DFT (PBEsol) gives YScNb3C4 (Cm) a density of states within about 0.4 eV of the Fermi energy of 0.349 states/eV per atom and a ΔE_mix vs. C2/m Sc2Nb3C4 and C2/m Y2Nb3C4 of 10.90 meV atom⁻¹.
r2SCAN meta-GGA gives a Zn dopant on a Ga site (Zn_Ga) in intermetallic ScGaAl (P-6m2, #187) (1/12 substitution) a density of states within about 0.4 eV of the Fermi energy of 0.346 states/eV per atom.
r2SCAN meta-GGA predicts that Ag substituting for Cu in PdCuSn4 (Fmmm) (1 in 4) has a density of states within about 0.4 eV of the Fermi energy of 0.382 states/eV per atom.
BEEF-vdW predicts that a (1 0 0) slab of chromium tin oxide (CrSnO4) (I-4m2, #119) (7.6 Å thick layer) has a largest single-site spin moment (m_max) of 1.996 Bohr magnetons.
r²SCAN+SOC gives a (1 0 0) slab of layered perovskite strontium orthotitanate (9.7 Å thick layer) a theoretical band-gap energy of 2.17 eV. In the lab, bulk Sr2TiO4 (I4/mmm) shows a band gap of 3.52 eV (powder, 295 K, diffuse reflectance).
DFT (PBEsol) predicts that Mn4CuS8 (F-43m) (remark: not the ground state) has a volume per atom of 14.8 Å³ per atom.
HSE06 hybrid DFT gives the (110) surface of Ru2RhNi2Al5 (P4mm) (8.4 Å film) a work function φ of 4.85 eV.
r²SCAN+rVV10 predicts that K2Mg2Si2O7 (P-31m) has an enthalpy of formation of -2.88 eV/atom.
HSE06 hybrid DFT gives a neutral Sn self-interstitial (Sn_i) in barium magnesium tin antimonide (Ba2Mg4Sn3Sb) (P-4m2, #115) (vs. pure elements, 40 atoms/cell) (remark: doubtful: it includes the strain energy of another functional's geometry) a defect formation energy of 2.51 eV.
r2SCAN meta-GGA predicts that a Cr dopant on a Ge site (Cr_Ge) in manganese cobalt germanide (MnCo2Ge) (Fm-3m, #225) (1/8 substitution) has a density of states within about 0.4 eV of the Fermi energy of 0.404 states/eV per atom, a spin polarization near the Fermi level of 72.78 %, a total spin magnetic moment of the cell of 42.01 Bohr magnetons and a largest single-site spin moment (m_max) of 3.270 Bohr magnetons.
r²SCAN+SOC predicts that the (100) surface of La2Rh2In3 (C2/m) (14.1 Å film) has a density of states within about 0.2 eV of the Fermi energy of 0.726 states/eV per atom.
r²SCAN+D3(BJ)-ATM predicts that a (1 1 0) slab of polar orthorhombic zirconia (3.6 Å thick layer) has an ionization potential (IP) of 6.06 eV.